| Formula | Symmetry | Case | Method | Remark | Result | measured |
|---|---|---|---|---|---|---|
| CS2 | Pbcn | - | HSE06+D3 | - | calculated band gap 4.1 eV | - |
| Hf-Ru-Zn compound Hf4Ru3Zn | P4/mmm, tetragonal | under 2 GPa pressure | DFT-LDA | - | DOS within ~0.2 eV of EF 0.283 states/eV per atom | - |
| scandium indium gallium oxide (Sc2InGaO6) | R3, rhombohedral | -0.75% [11-20] uniaxial strain | r²SCAN | - | strain-induced change in total energy 0.469 meV per atom; applied uniaxial stress (σ > 0 for tension) -1.594 GPa | - |
| yttrium titanium tantalum oxide (YTiTa2O8) | P2, monoclinic | - | DFT-LDA | - | DOS within ~0.4 eV of EF 0.363 states/eV per atom; degree of spin polarisation around EF 73.89 %; maximum site-projected spin moment 0.671 Bohr magnetons | - |
| AsGa2In3P4 | I-4m2, tetragonal | - | GFN1-xTB (tight binding) | - | Hill shear modulus 26.43 GPa; polycrystalline Young's modulus (Hill) 70.24 GPa; C11 111.9 GPa; C12 36.14 GPa; C13 55.61 GPa; C33 96.37 GPa | - |
| potassium bismuth hafnium oxide (KBiHf2O6) | R3, rhombohedral | - | GGA-PBEsol | - | calculated band gap 3.3 eV | - |
| Mn-Li-Au compound Mn2Li3Au3 | Pmmm, orthorhombic | - | GGA-PBEsol | not the ground state | DOS within ~0.2 eV of EF 0.523 states/eV per atom; degree of spin polarisation around EF -48.48 %; maximum site-projected spin moment 3.853 Bohr magnetons | - |
| sodium copper indium selenide (NaCuIn2Se4) | I-42m, tetragonal | - | r²SCAN | - | effective mass of electrons 0.10 m_e | - |
| KS2Se2SiY | P21, monoclinic | - | DFT-LDA | - | calculated band gap 2.3 eV | - |
| antiferroelectric CKN | - | - | vdW-DF3-opt1 | - | volume per atom 21 Å³ per atom | - |
| C2N2Te3 | Pnma, orthorhombic | - | r2SCAN+rVV10 | - | a-axis length 10.19 Å; unit-cell parameter b 14.62 Å; c 4.741 Å; density 4.087 g/cc; average nearest-neighbour interatomic distance 1.644 Å; shortest C nearest-neighbour distance 1.164 Å | - |
| tantalum niobium molybdenum sulfide (TaNb2MoS8) | Pmm2, orthorhombic | +0.5% [100] uniaxial strain | r2SCAN+D3(BJ) | - | a-axis length 3.309 Å; unit-cell parameter b 12.19 Å; c 5.701 Å; density 5.193 g/cc; average nearest-neighbour interatomic distance 2.444 Å; shortest S nearest-neighbour distance 2.424 Å | - |
| silver gold gallium fluoride (Ag2AuGaF6) | C2/m, monoclinic | - | GGA-PBEsol | - | volume per atom 14 Å³ per atom | - |
| Sb2Sc3Se | Immm, orthorhombic | - | SG4 | - | DOS within ~0.2 eV of EF 0.369 states/eV per atom | - |
| AlGa6PSb6 | Imm2, orthorhombic | (001) biaxial strain, ε = -1% | r2SCAN+rVV10 | doubtful | effective mass of electrons 0.15 m_e | - |
| copper zinc aluminum selenide (CuZnAlSe3) | Cm, monoclinic | - | r²SCAN | - | effective mass of electrons 0.14 m_e | - |
| Cr-Ru-Ir compound CrRuIr2 | P4/mmm, tetragonal | cell parameters taken from NbRuIr2 | r2SCAN+SOC | doubtful | DOS within ~0.2 eV of EF 0.893 states/eV per atom; maximum site-projected spin moment 2.888 Bohr magnetons; maximum absolute local orbital moment 0.081 Bohr magnetons | - |
| Mg-Ru-Cu compound Mg2RuCu | P4/mmm, tetragonal | (110) biaxial strain, ε∥ = +3%, ε⊥ = 0 | r²SCAN | - | average nearest-neighbour interatomic distance 2.752 Å; shortest Ru nearest-neighbour distance 2.752 Å; distance from Ru to its farthest first-shell neighbor 3.033 Å | - |
| MgY5Mn3Ni3 | Imm2 | - | GGA-PBEsol | - | volume per atom 19 Å³ per atom | - |
| Mn5SeTe4 | I-4m2, tetragonal | - | r²SCAN | not the ground state | ΔEf -0.6 eV/atom | - |
| Ba-Cu-Pb compound BaCuPb2 | Cmcm, orthorhombic | - | r²SCAN | - | ΔEf -0.4 eV/atom | - |
| strontium tin selenide (SrSn2Se3) | Immm, orthorhombic | -1.2% [010] uniaxial strain | HLE17 | - | calculated minimum vertical band gap 1.397 eV | - |
| Nb-Mo-W compound NbMoW5 | Cm, monoclinic | (001) biaxial strain, ε = +3% | WC | - | DOS within ~0.2 eV of EF 0.433 states/eV per atom | - |
| palladium boride (Pd2B) | I4/mcm, tetragonal | - | GGA-PBEsol | - | volume per atom 12 Å³ per atom | Pd2B (Pnnm): volume = 12.47 Å³/atom (diffraction) |